Simulation summary

Sc8B2N2Se3S (space group No. 12) by PET-OMAD-S (machine-learned potential) => V/N 15.8 Å3/atom
ZnSe (space group No. 136), +1.5% biaxial strain parallel to (100) by HSE06 => computed bandgap energy 2.34 eV; vs measured: unstrained ZnSe (F-43m): band gap = 2.82 eV
NaCl-type CdTe by MS-B86bl => V/N 28.0 Å3/atom; vs measured: CdTe (F-43m): volume = 34.01 Å³/atom (diffraction)
TiCoPtZn (space group F-43m), on the lattice of TiCoNiZn by GGA-PBEsol => maximum local spin moment 0.703 μB
LaCuAuSn2 (space group I-4m2) by HSE06 (remark: without LO-TO splitting) => highest Γ-point phonon frequency 193 1/cm
BiNiRhSrSb (space group No. 129) by GGA-PBEsol => R at 589 nm 40.58 %, optical constant n at 589 nm 2.265, extinction coefficient κ (λ = 589 nm) 2.142, optical constant n at 193 nm 1.520, extinction coefficient κ (λ = 193 nm) 2.070
CI4 (space group No. 15), pressure: 8 GPa by LDA => V/N 25.7 Å3/atom
Al3CoMn2 (space group No. 123) by PBEsol+DMFT => max. long-lived d moment (PM state) 2.206 μB, instantaneous d-shell moment (maximum over sites) 2.726 μB
Sn3Ru13 (space group No. 221) by OFR2 => net spin moment 0.68 μ_B/atom
KHCl2 (space group P21/m) by HSE06 => computed bandgap energy 6.74 eV
Lu5CSe4 (space group I4/m) by GGA-PBEsol => Debye temperature (elastic) 278.6 K
C6N4 (space group No. 14) by HSE06+D3 => V/N 15.8 Å3/atom
GeSiC (space group I-4m2), +1.5% biaxial strain in the (001) plane by GGA-PBEsol => V/N 14.0 Å3/atom
AuNi9Si2 (space group No. 123) by r²SCAN => net spin moment 0.20 μ_B/atom
Bi2Sb2S3Te3 (space group No. 10) by BEEF-vdW => V/N 32.4 Å3/atom
KZrCl3 (space group P63/mmc), on the lattice of KTiCl3 by r²SCAN (remark: doubtful) => N(E) within ~0.2 eV of EF 0.430 states/eV per atom